Simulation summary

[r2SCAN+U] LaVO4 in P21/c, temperature: 300: r²SCAN+U Boltzmann transport lattice thermal conductivity κ_lat along [001] at room temperature = 2.53 W m⁻¹ K⁻¹
[HSE] CsCd2InTe4 in No. 152: atomic volume = 39.0 Å^3/atom
[r2SCAN+rVV10] LaAcO2Te in No. 107: bulk modulus K = 71 GPa
[r2SCAN+rVV10] Ge3Te2Se in No. 36: magnetic moment per atom = 0.00 μB per atom
[r²SCAN] TiC2 in C2/c: magnetic moment per atom = 0.00 μB per atom
[strained cells' levels (r2SCAN, without spin-orbit coupling)] Zn2GeSiAs4 in I-4, temperature: 300, bands: hse06, carriers: electrons, doping: 19: deformation potential Ξ of the conduction band = 4.7 eV
[r2SCAN+rVV10] rutile niobium dioxide, (101) face: WF = 3.95 eV
[r2SCAN+rVV10] Ag5Br2Cl4 in R-3m, (0001) surface: WF = 6.89 eV
[r2SCAN+rVV10] LiAgBeSiTe4 in I-4: magnetic moment per atom = 0.00 μB per atom
[r²SCAN] Ca6RuBi2 in No. 14, (011) face: γ_surf = 0.46 J m-2
[PBE0] CsReO4 in P213: formation enthalpy = -1.88 eV atom⁻¹ [experiment: CsReO4 (Pnma): formation enthalpy -1076 kJ/mol (298 K)]
[r2SCAN+U] Na2V3O7 in P-31c: atomic volume = 13.5 Å^3/atom [experiment: Na2V3O7 (P31c): volume 13.60 Å³/atom (diffraction)]
[r2SCAN+U] Ca4FeO5 in No. 12: ρ = 3.78 g/cm3, decomposition energy (negative if stable) = 35 meV/atom
[G₀W₀@r2SCAN (with r2SCAN's spin-orbit coupling added)] PtHfS4 in No. 10: calculated smallest direct gap from G0W0 with spin-orbit coupling = 1.89 eV, calculated minimum direct gap minus fundamental gap from G0W0 with spin-orbit coupling = 0.26 eV
[HSE] GdBiFe2O6 in No. 31: calculated direct band gap = 3.22 eV, calculated band gap in the presence of spin-orbit coupling = 3.02 eV, ρ = 8.14 g/cm3, decomposition energy (negative if stable) = 44 meV/atom [experiment: GdBiFe2O6 (alloy, Pnma): band gap 1.8 eV (UV-vis absorption)]
[HSE] Ga2Si2As2TeSe in No. 156: calculated direct band gap = 1.60 eV
[r2SCAN+U] Cu4Ti3O8 in No. 155: atomic volume = 11.8 Å^3/atom
[r2SCAN+rVV10] Ta5SiSb2 in No. 140, (100) face: γ_surf = 1.75 J m-2
[r2SCAN+D4] Bi3S4 in No. 166: current spin polarisation (positive for majority spin) = 0.00 %, rms Fermi velocity = 5.23 10⁵ m/s, plasma frequency for light polarized along a = 3.54 eV, ωp,b = 3.54 eV, c-axis plasma energy ħω_p = 0.88 eV, lowest intraband plasma frequency over all polarization directions = 0.88 eV
[r2SCAN+rVV10] Ti2Co2SnTe in P-4m2: G-modulus = 82 GPa, elastic modulus = 210 GPa
[r²SCAN] Th2VN3 in Immm: atomic volume = 14.8 Å^3/atom
[HSE] CaLaCrO4F3 in No. 9 (remark: with a line 89% as strong at 994 cm⁻¹): ω of the strongest Raman mode in HSE06 = 898 cm-1
[HSE] Zn8Si18O41(BO3)2 in P1: calculated band gap = 5.28 eV
[r²SCAN] MgTiNi2Bi2 in No. 122, (103) face, non-spin-polarized: γ_surf = 1.25 J m-2
[r2SCAN+U] YbFe2F6 in P42/mnm: formation enthalpy = -2.99 eV atom⁻¹
[r²SCAN] palladium triphosphide in No. 204: formation enthalpy = -0.29 eV atom⁻¹
[r²SCAN] ScPdZn in Cmcm: magnetic moment per atom = 0.00 μB per atom
[r2SCANh] Ti3GeO8 in No. 65: formation enthalpy = -2.95 eV atom⁻¹
[r²SCAN] GaMo2ReO8 in No. 8: ρ = 7.54 g/cm3, decomposition energy (negative if stable) = 16 meV/atom, cohesive energy (E_coh) = 5.67 eV atom⁻¹
[HSE06+D3] LiAlC in P63mc: atomic volume = 9.3 Å^3/atom
[r²SCAN] La3AuIn2Se8 in No. 122: formation enthalpy = -1.46 eV atom⁻¹
[r2SCAN+U] LiBa4IrW2O12 in P4/mmm: G-modulus = 80 GPa, elastic modulus = 202 GPa